Computed values

BiNiWO6 (space group C2/m) | r2SCAN | max. atomic spin moment ms: 1.640 μ_B
Li5VSi2O8 (space group C2) | r2SCAN | max. atomic spin moment ms: 1.830 μ_B
BaEu2Zr2S7 (space group I4/mmm) | PBE+U | max. atomic spin moment ms: 6.730 μ_B
CrPCl, 2D sheet, ΔL/L0 = +3% along the in-plane direction orthogonal to a shortest lattice vector, other dimensions clamped | PBEsol | max. atomic spin moment ms: 2.169 μ_B | E(ε) − E(0): 5.302 meV per atom | 2D uniaxial stress σ (positive in tension): 1.645 N/m
ordered VW0.5Mo0.5S4 (space group P-6m2) | HSE06 | max. atomic spin moment ms: 1.140 μ_B
MnCl2 (space group C2/m) | HSEsol | max. atomic spin moment ms: 4.499 μ_B
O'3-NaNiO2 (space group C2/m), -1.2% biaxial strain in the (001) plane | r2SCAN | max. atomic spin moment ms: 0.838 μ_B | E(ε) − E(0): 2.988 meV per atom | average in-plane stress (tensile positive): -3.999 GPa; vs experiment: unstrained NaNiO2 (monoclinic Jahn-Teller distorted layered structure, C2/m): ordered moment 1 μB (powder, for Ni, neutron diffraction)
Co5Ga2P (space group Pbam) | PBE | max. atomic spin moment ms: 0.620 μ_B
MgNi2O3 (space group P-3m1), (0001) in-plane biaxial strain of -1% | PBEsol | max. atomic spin moment ms: 1.560 μ_B | E(ε) − E(0): 1.825 meV per atom | average in-plane stress (tensile positive): -3.320 GPa
Zn2VAs2O9 (space group I4cm) | PBE+U | max. atomic spin moment ms: 1.090 μ_B
MnZnO3 (space group R32), +3% biaxial (0001) strain at constant perpendicular cell length | LDA | max. atomic spin moment ms: 2.545 μ_B
TiHf2NbO8 (space group Pmmm), (100) in-plane biaxial strain of +1.2% | PBEsol | max. atomic spin moment ms: 0.261 μ_B | E(ε) − E(0): 3.533 meV per atom | average in-plane stress (tensile positive): 4.380 GPa
GdIrRh2Ge2 (space group Imma) | PBE+U | max. atomic spin moment ms: 6.910 μ_B
Mn3PO7 (space group R3m) | r2SCAN | max. atomic spin moment ms: 3.840 μ_B
Mg2CdCu3O6 (space group P3m1) | PBE | max. atomic spin moment ms: 0.600 μ_B
NiO (space group R-3m) | PBE | max. atomic spin moment ms: 1.362 μ_B; vs experiment: ordered moment 2 μB (rhombohedral, for Ni, neutron diffraction)
CuMnO2 (space group P-1) | PBE | max. atomic spin moment ms: 3.551 μ_B; vs experiment: ordered moment 3.03 μB (triclinic low-temperature crednerite (C-1 setting), for Mn, 4 K, neutron powder diffraction)
PrYO2F2 (space group R3m) | HSE06 | max. atomic spin moment ms: 1.897 μ_B
MgMn2Se3 (space group Cmcm), +3% biaxial strain in the (001) plane | PBEsol | max. atomic spin moment ms: 4.573 μ_B
Cs2InFeF6 (space group Fm-3m) | r2SCAN | max. atomic spin moment ms: 4.250 μ_B
BiFeO3 (space group R3m) | PBE+U | max. atomic spin moment ms: 4.161 μ_B; vs experiment: BiFeO3 (perovskite, R3c): ordered moment 3.7 μB (for Fe, neutron diffraction)
CuF (space group I4/mmm) | HSE06 | max. atomic spin moment ms: 0.001 μ_B
Hf2Ni3Ge (space group P63/mmc) | PBE | max. atomic spin moment ms: 0.000 μ_B
K2MnZnF6 (space group P4/mmm) | r2SCAN | max. atomic spin moment ms: 4.590 μ_B